{"formula": "tetragonal CuO", "sg": "No. 131", "case": "(001) biaxial strain, ε = +1%", "observed": "unstrained CuO (monoclinic tenorite, C2/c): highest zone-centre phonon 633.5 cm⁻¹ (powder, in situ Raman)", "xc": "PET-OMat-S (machine-learned potential)", "remark": "without LO-TO splitting", "top zone-centre optical mode [cm^-1]": 521}
{"formula": "cubic Li₃Mg", "sg": "No. 225", "xc": "LDA", "remark": "without LO-TO splitting", "top zone-centre optical mode [cm^-1]": 349}